{"formula": "ordered Ta0.5Nb0.5O2", "sg": "Cmmm", "xc": "LDA (VWN)", "calculated band gap [eV]": 0.0}
{"formula": "CsAu3O2", "sg": "P-3m1", "case": "cell parameters taken from CsAg3O2", "xc": "DFT-PBEsol", "calculated band gap [eV]": 1.4}
{"formula": "PdO8ICl", "sg": "R3", "case": "cell parameters taken from NiO8ICl", "xc": "hybrid DFT (HSE06)", "calculated band gap [eV]": 0.0}
{"formula": "ordered SnS1.25Se0.75", "sg": "P3m1", "case": "(0001) biaxial strain, ε = -1.5%", "xc": "B3LYP", "calculated band gap [eV]": 1.2, "expt.": "unstrained SnS1.25Se0.75 (alloy, P-3m1): optical gap 1.71 eV (300 K, piezoreflectance)"}
{"formula": "ZrSi5N8", "sg": "Pm", "case": "(100) biaxial strain, ε = -2.4%", "xc": "HSE06@PBE", "calculated band gap [eV]": 3.9}
{"formula": "ordered MoS1.5Se0.5", "case": "atomically thin sheet", "xc": "DFT (r2SCAN)", "calculated band gap [eV]": 1.6}
{"formula": "ordered Si0.5Ge0.5", "sg": "P-6m2", "case": "under biaxial strain of +1.6% in the (0001) plane, other dimensions fixed", "xc": "PBE0", "calculated band gap [eV]": 1.6, "expt.": "Si0.5Ge0.5 (alloy, amorphous): optical gap 1.43 eV (film, hydrogenated a-Si,Ge:H, about 50 at.% Ge, magnetron sputtered, Tauc plot)"}
{"formula": "Na2Au2PbGe", "sg": "Cm", "xc": "DFT (r2SCAN)", "calculated band gap [eV]": 0.0}
{"formula": "ordered ZnSe0.6Te0.4", "sg": "Imm2", "case": "+1% axial strain in the [001] direction", "xc": "r2SCAN+D4", "calculated band gap [eV]": 1.3}
{"formula": "FeTaS4", "sg": "Cmmm", "case": "+1% biaxial strain in the (001) plane, other dimensions held", "xc": "DFT-PBE", "calculated band gap [eV]": 0.0}
{"formula": "BaFe2P2O8", "sg": "P-1", "case": "+0.8% axial strain in the [010] direction", "xc": "DFT-PBE", "remark": "doubtful: the gap is so narrow that the bands may be crossed or inverted", "calculated band gap [eV]": 0.0, "expt.": "unstrained BaFe2P2O8 (R-3): optical gap 1.5 eV (optical spectroscopy)"}
{"formula": "HfGeSi4N8", "sg": "R3m", "case": "(10-10) biaxial strain, ε = -2%", "xc": "PBE0@PBE", "calculated band gap [eV]": 3.5}